Compound & Space group & Functional & Result & experiment \\
\hline
AlB2-type vanadium diboride & #191 & rev-vdW-DF2 & volume per atom 7.8 Å³/atom & volume = 7.82 Å³/atom (diffraction) \\
LiCrO2 (lithium chromite) & #12 & r2SCAN0 & calculated largest energy gap near the Fermi level 6.388 eV; calculated electronic gap between occupied and empty levels 6.388 eV; largest on-site spin moment 2.481 μB & LiCrO2 (R-3m): ordered moment = 2.68 μB (for Cr, give or take 0.13) \\